Calculated properties

spinel CdCr2S4 (space group Fd-3m) was studied in r2SCAN, where its mean atomic volume equals 19.4 Å^3/atom. Experiment gives it a volume of 19.05 Å³/atom (diffraction).

WMoS2Se2 (space group P-3m1) was studied in rSCAN (remark: doubtful: it includes the strain energy of another functional's geometry), where its enthalpy of formation equals -0.82 eV per atom.

Mo1 N4 Ti2 V1 (space group No. 8) was studied in PBE, where its D(E) averaged from about 0.2 eV below to about 0.2 eV above E$_F$ equals 0.481 states/eV per atom.

Ga2 La1 (space group No. 191) (+0.5% (0001) biaxial strain) was studied in PBEsol, where its D(E) averaged from about 0.2 eV below to about 0.2 eV above E$_F$ equals 0.551 states/eV per atom, its avg. Fermi velocity v$_F$ equals 4.610 10⁵ m/s, its total energy per atom referenced to zero strain equals 0.590 meV/atom and its mean in-plane stress (negative in compression) equals 0.880 GPa.

Within PET-OMat-S (machine-learned potential), Al3 As4 Ga2 Sb1 (space group No. 119) is found to have a bulk elastic modulus of 60 GPa.

C5 Ta4 V1 (space group No. 166) was studied in SevenNet-l3i5 (machine-learned potential), where its elastic stiffness c44 equals 202.7 GPa.

Within PBEsol, Ca1 K1 O6 Ta1 Zr1 (space group No. 216) is found to have a mean atomic volume of 13.2 Å^3/atom.

Within MACE-MPA-0+D3(BJ) (machine-learned potential), ScGaAl2O6 (space group R3) is found to have a lowest ω$_{opt}$(Γ) (< 0 if imaginary) of 193.2 cm^-1.

Bi2 Sc2 Se3 Te3 (space group No. 8) was studied in PET-OMat-S+D3(BJ) (machine-learned potential), where its enthalpy of formation equals -0.75 eV per atom.

W4S7Se (space group P3m1) (+1.6% uniaxial strain along [1-100]) was studied in PBE+D3(BJ), where its calculated band gap equals 0.71 eV.

Cu5 Ni1 (space group No. 12) (-2% (001) biaxial strain) was studied in WC, where its D(E) averaged from about 0.2 eV below to about 0.2 eV above E$_F$ equals 0.410 states/eV per atom.

As2 Sn1 Zn1 (space group No. 115) (lattice parameters set to ZnSnP$_2$ values) was studied in PET-OMat-S (machine-learned potential) (remark: without LO-TO splitting), where its highest-frequency Γ mode without LO–TO splitting equals 276 cm^-1.